First-principles data

formula & symmetry & case & method & remark & result & expt. \\
\hline
ε-Ag3Sn & Pmmn, no. 59 & under biaxial strain of +1.6% in the (010) plane & GGA-PBE & - & unit-cell parameter a 4.975 Å; lattice parameter b 5.970 Å; c lattice constant 5.318 Å; ρ 9.301 g/cm3; mean NN distance 2.979 Å; shortest Ag nearest-neighbour distance 2.974 Å & Ag3Sn (Pmmn): a = 4.78, b = 5.968, c = 5.184 Å (diffraction, on the paper's own axes); unstrained Ag3Sn (Pmmn): density = 9.83 g/cm³ (aged filings) \\
Ge1 Sc2 Te4 & I-4m2, no. 119 & under biaxial strain of +1.6% in the (001) plane & GGA-PBEsol & - & unit-cell parameter a 5.925 Å; c lattice constant 11.50 Å; ρ 5.537 g/cm3; mean NN distance 2.872 Å; shortest Sc nearest-neighbour distance 2.840 Å; longest Sc bond length in the first coordination shell 2.963 Å & - \\
ordered Hf0.25Zr0.75O2 & I-42m, no. 121 & - & GGA-PBEsol & - & unit-cell parameter a 5.062 Å; c lattice constant 10.34 Å; ρ 7.272 g/cm3; mean NN distance 2.072 Å; shortest O nearest-neighbour distance 2.070 Å; longest O bond length in the first coordination shell 2.074 Å & - \\
Ag2 B1 K1 N2 & I4/mmm, no. 139 & - & r²SCAN & - & unit-cell parameter a 4.169 Å; c lattice constant 10.43 Å; ρ 5.377 g/cm3; mean NN distance 1.974 Å & - \\
GeSi3 & C2 & - & GGA-PBEsol & - & unit-cell parameter a 7.763 Å; lattice parameter b 6.727 Å; c lattice constant 7.762 Å; ρ 2.967 g/cm3; mean NN distance 2.359 Å; lattice parameter β (conventional cell) 120.0 degrees & - \\
cubic SbRb3 & Fm-3m & - & r²SCAN & - & unit-cell parameter a 8.851 Å; ρ 3.622 g/cm3; mean NN distance 3.833 Å & a = 8.84 Å (BiF3 type); SbRb3 (cubic): density = 3.64 g/cm³ (X-ray density) \\
Ti3Co2NiSi3 & Amm2 & +0.75% biaxial strain in the (001) plane & GGA-PBE & - & unit-cell parameter a 3.731 Å; lattice parameter b 10.52 Å; c lattice constant 6.040 Å; ρ 5.665 g/cm3; mean NN distance 2.416 Å; shortest Ti nearest-neighbour distance 2.575 Å & - \\
ordered SrHf0.5Zr0.5O3 & P4/mmm, no. 123 & at 2.5 gigapascals & GGA-PBEsol & - & unit-cell parameter a 4.095 Å; c lattice constant 8.192 Å; ρ 6.539 g/cm3; mean NN distance 2.212 Å; shortest Hf nearest-neighbour distance 2.035 Å; longest Hf bond length in the first coordination shell 2.047 Å & - \\
Cs2LiInCl6 & P4/mmm & +1.2% uniaxial strain along [110] & GGA-PBEsol & - & unit-cell parameter a 5.166 Å; c lattice constant 10.54 Å; ρ 3.543 g/cm3; mean NN distance 2.697 Å; shortest Cs nearest-neighbour distance 3.424 Å; longest Cs bond length in the first coordination shell 3.424 Å & - \\
Cd1 Ga1 In1 O4 & R3m, no. 160 & at 7.5 gigapascals & r²SCAN & - & unit-cell parameter a 3.321 Å; c lattice constant 26.83 Å; ρ 7.016 g/cm3; mean NN distance 2.008 Å; avg. NN distance at the Ga site (5 neighbors) 1.919 Å & - \\
ordered Ga0.75Al0.25As & P3m1, no. 156 & at 3 gigapascals & GGA-PBE & - & unit-cell parameter a 4.004 Å; c lattice constant 13.18 Å; ρ 4.861 g/cm3; mean NN distance 2.456 Å; shortest Al nearest-neighbour distance 2.449 Å; longest Al bond length in the first coordination shell 2.459 Å & - \\
S1 Se1 W1 & P3m1, no. 156 & - & PBE+D3(BJ) & - & unit-cell parameter a 3.215 Å; c lattice constant 24.92 Å; ρ 8.780 g/cm3; mean NN distance 2.462 Å & - \\
Ga3 Ni5 Sn2 & Cmcm, no. 63 & - & GGA-PBE & - & unit-cell parameter a 4.109 Å; lattice parameter b 12.33 Å; c lattice constant 11.48 Å & - \\
BaTi3O6 & P4/mmm & - & GGA-PBE & - & unit-cell parameter a 3.954 Å; c lattice constant 7.781 Å; ρ 5.146 g/cm3; mean NN distance 2.094 Å & - \\
cubic dipotassium hexabromorhenate & - & under biaxial strain of +2% in the (111) plane & GGA-PBE & not the ground state & unit-cell parameter a 10.74 Å; ρ 3.989 g/cm3; mean NN distance 2.797 Å; shortest K nearest-neighbour distance 3.719 Å; longest K bond length in the first coordination shell 3.843 Å; lattice strain perpendicular to the (111) planes -1.377 % & unstrained K2ReBr6 (J1_1 type, Fm-3m): density = 4.4 g/cm³ (X-ray density); unstrained K2ReBr6 (K2PtCl6 type, Fm-3m): a = 10.385 Å \\
CuInSe2 & P-4m2 & at 2 GPa & GGA-PBEsol & - & unit-cell parameter a 4.062 Å; c lattice constant 5.683 Å; ρ 5.955 g/cm3; mean NN distance 2.429 Å; shortest In nearest-neighbour distance 2.594 Å; longest In bond length in the first coordination shell 2.594 Å & CuInSe2 (chalcopyrite, I-42d) at ambient pressure: density = 5.77 g/cm³ \\